Computed values

PET-MAD-S 1.6 (machine-learned potential) run on bismuth antimonate (#65), +1.6% uniaxial strain along [010] finished: average volume per atom = 15 A^3/atom; vs experiment: unstrained BiSbO4 (C2/c): volume = 12.86 Å³/atom (293 K, diffraction)
Stillinger-Weber (force field) run on Cd₃Zn₂S₃Se₂ (#160), -3% uniaxial strain along [1-100] finished: average volume per atom = 24 A^3/atom
MACE-MPA-0 (machine-learned potential) run on Nb₄C₃ (#166) finished: average volume per atom = 13 A^3/atom
LDA run on Ga₇CCl₁₂ (#148), at 8 GPa finished: average volume per atom = 17 A^3/atom
PBE+D3(BJ) run on LaZrBr2 (R3m), +0.5% biaxial strain in the (0001) plane finished: average volume per atom = 29 A^3/atom
PBE run on FeNiGe₂O₆ (#148) (remark: not the ground state) finished: average volume per atom = 11 A^3/atom
MACE-MPA-0 (machine-learned potential) run on IrO2 (P42/mnm), +0.75% biaxial strain in the (001) plane finished: average volume per atom = 11 A^3/atom; vs experiment: unstrained IrO2 (P42/mnm): volume = 10.68 Å³/atom (diffraction)
PBE run on PtPdSi₂ (#26), +3.6% biaxial strain in the (010) plane finished: average volume per atom = 16 A^3/atom
r²SCAN run on galena (PbS) (Fm-3m) finished: average volume per atom = 27 A^3/atom; vs experiment: volume = 25.98 Å³/atom (200 K, diffraction)
LDA run on Nb4CN3 (P3m1), P3m1 order with 25% unlike pairs finished: average volume per atom = 11 A^3/atom
rev-vdW-DF2 run on FeZnPBr (R3m) (remark: not the ground state) finished: average volume per atom = 18 A^3/atom
PET-OMAD-S+D3(BJ) (machine-learned potential) run on 2H-tungsten diselenide (#194), +1.5% biaxial strain in the (0001) plane finished: average volume per atom = 19 A^3/atom; vs experiment: unstrained WSe2 (P63/mmc): volume = 20.15 Å³/atom (diffraction)